First-principles data

PBE gives cubic platinum (Fm-3m) an atomic volume of 15.6 Å³ per atom. As measured, Pt (Fm-3m) has a volume of 15.09 Å³/atom (diffraction).
PBE gives tetragonal BaCu2O2 (I41/amd) an atomic volume of 17.2 Å³ per atom. Measurements on it find a volume of 16.48 Å³/atom (diffraction).
PET-OMat-S (machine-learned potential) predicts that orthorhombic BaPb (Cmcm) has an atomic volume of 43.0 Å³ per atom.
GFN1-xTB (tight binding) gives VN (P4/nmm) (remark: doubtful) an atomic volume of 8.3 Å³ per atom. As measured, VN (Fm-3m) has a volume of 8.79 Å³/atom (diffraction).
PBEsol predicts that cubic MgCdAl4O8 (F-43m) has an atomic volume of 10.1 Å³ per atom.
MACE-MPA-0 (machine-learned potential) predicts that rhombohedral Zr2AsO (R-3m) (under 7.5 GPa pressure) has an atomic volume of 15.6 Å³ per atom.
PET-MAD-S 1.6 (machine-learned potential) predicts that AuSn3 (Pm-3m) has an atomic volume of 23.9 Å³ per atom.
GFN1-xTB (tight binding) gives hexagonal SiSn (P63mc) (+1% (0001) biaxial strain) an atomic volume of 27.9 Å³ per atom.
rev-vdW-DF2 predicts that orthorhombic Pb5MgS4Se2 (Amm2) has an atomic volume of 26.0 Å³ per atom.
PBE+U predicts that monoclinic Rb2K2Ni2O5 (P21/c) has an atomic volume of 18.2 Å³ per atom.
Stillinger-Weber (force field) predicts that wurtzite cadmium sulfide (P63mc) (under 2 GPa pressure) has an atomic volume of 24.1 Å³ per atom. When CdS (P63mc) at ambient pressure is measured, the volume is 25.12 Å³/atom (diffraction).
PET-OMat-S (machine-learned potential) predicts that monoclinic Ta3VN4O4 (Cm) has an atomic volume of 13.2 Å³ per atom.
PBEsol gives CaPbHf2O6 (Pmm2) an atomic volume of 14.0 Å³ per atom.
PBE gives trigonal Sc2BN3 (P-3m1) an atomic volume of 9.5 Å³ per atom.
CHGNet 0.3.0 (machine-learned potential) gives In3GaN4 (Cm) (-2.4% biaxial strain in the (001) plane) an atomic volume of 14.6 Å³ per atom.
PBE+D3 predicts that α-calcium fluoride has an atomic volume of 13.8 Å³ per atom. When it is measured, the volume is 13.58 Å³/atom (diffraction).
PET-OMat-S (machine-learned potential) gives hexagonal manganese telluride (P63/mmc) (under 1 GPa pressure) (remark: doubtful: it relaxed to a cell whose proportions differ from the given one's by over 8%) an atomic volume of 22.9 Å³ per atom. In experiments on MnTe (Fm-3m) at ambient pressure, the volume is 26.73 Å³/atom (diffraction).
EAM (force field) predicts that Pt3Ag5 (Pm) has an atomic volume of 16.0 Å³ per atom.
rev-vdW-DF2 gives monoclinic Sn5Ge3O8 (Cm) (under 1 GPa pressure) an atomic volume of 16.2 Å³ per atom.
SevenNet-l3i5+D3(BJ) (machine-learned potential) gives AlAsO4 (P3121) (+4.5% biaxial strain in the (0001) plane) an atomic volume of 14.6 Å³ per atom. Experimentally, unstrained AlAsO4 (P3121) has a volume of 13.66 Å³/atom (diffraction).
PBEsol gives FePd (R-3m) an atomic volume of 13.2 Å³ per atom.
PBE+D3(BJ) predicts that demicheleite-(Cl) (bismuth sulfochloride) (Pnma) (+3% [010] uniaxial strain) has an atomic volume of 25.3 Å³ per atom. In experiments on unstrained BiSCl (Pnma), the volume is 25.33 Å³/atom (diffraction).
r2SCAN+D3(BJ) predicts that PAsO4 (Pnma) (-1% biaxial strain in the (100) plane) has an atomic volume of 12.3 Å³ per atom. In the lab, unstrained PAsO4 (Pnma) shows a volume of 12.71 Å³/atom (diffraction).
r2SCAN+rVV10 gives cubic Si4Ge3C (P-43m) (+1.5% (001) biaxial strain) an atomic volume of 18.2 Å³ per atom.